Calculated properties

[HSE] hexagonal magnesium diboride (remark: without LO-TO splitting): maximum zone-center phonon frequency (no LO-TO splitting) = 736 cm-1
[BEEF-vdW] silicon (Si) (remark: without LO-TO splitting): maximum zone-center phonon frequency (no LO-TO splitting) = 510 cm-1 [experimental value: highest zone-centre phonon 521 cm⁻¹ (diamond, Raman scattering)]
[BLYP] γ-CuBr (space group F-43m) (remark: without LO-TO splitting): maximum zone-center phonon frequency (no LO-TO splitting) = 94 cm-1 [experimental value: highest zone-centre phonon 138 cm⁻¹ (single crystal, 80 K, Raman)]
[HSEsol] chalcopyrite copper gallium disulfide (space group I-42d) (remark: without LO-TO splitting): maximum zone-center phonon frequency (no LO-TO splitting) = 376 cm-1 [experimental value: highest zone-centre phonon 372 cm⁻¹ (chalcopyrite, Raman spectroscopy)]
[PBEsol, harmonic, on the crystal relaxed again in that] calomel (dimercury dichloride) (remark: without LO-TO splitting): maximum zone-center phonon frequency (no LO-TO splitting) = 270 cm-1 [experimental value: highest zone-centre phonon 279 cm⁻¹ (Raman and infrared spectroscopy)]
[LAK] SbSeI (space group Pnma) (remark: without LO-TO splitting): maximum zone-center phonon frequency (no LO-TO splitting) = 220 cm-1 [experimental value: SbSeI (Pnma): highest zone-centre phonon 206 cm⁻¹ (film, Raman scattering)]
[HSE] rock-salt barium selenide (space group Fm-3m) (remark: without LO-TO splitting): maximum zone-center phonon frequency (no LO-TO splitting) = 105 cm-1 [experimental value: highest zone-centre phonon 100 cm⁻¹ (infrared reflection TO mode)]
[r2SCAN+rVV10] rutile stannic oxide (space group P42/mnm) (remark: without LO-TO splitting): maximum zone-center phonon frequency (no LO-TO splitting) = 772 cm-1 [experimental value: highest zone-centre phonon 773 cm⁻¹ (rutile (cassiterite), Raman)]
[AM05] terbium orthophosphate (TbPO4) (space group I41/amd) (remark: without LO-TO splitting): maximum zone-center phonon frequency (no LO-TO splitting) = 1037 cm-1 [experimental value: highest zone-centre phonon 1048 cm⁻¹ (295 K, micro-Raman)]
[rev-vdW-DF2] SrBi2Nb2O9 (space group Cmc21) (remark: without LO-TO splitting): maximum zone-center phonon frequency (no LO-TO splitting) = 860 cm-1
[LAK] calcia (CaO) (remark: without LO-TO splitting): maximum zone-center phonon frequency (no LO-TO splitting) = 284 cm-1 [experimental value: highest zone-centre phonon 311 cm⁻¹]
[revPBE+D3] Ta4AlC3 (space group P63/mmc) (remark: without LO-TO splitting): maximum zone-center phonon frequency (no LO-TO splitting) = 739 cm-1 [experimental value: highest zone-centre phonon 685 cm⁻¹ (α, highest Raman-active mode, E1g, Raman spectroscopy)]